tetragonal IrPdGe4 [P4/mmm, #123]
functional: LDA (VWN)
calculated E_gap: 0.00 eV

rhombohedral Na2NiO2 [R-3m, #166]
functional: HSE06
remark: doubtful: it relaxed to a cell whose proportions differ from the given one's by over 8%
V/N: 15.4 Å³/atom
experimental value: Na2NiO2 (Cmc21): volume = 11.84 Å³/atom (diffraction)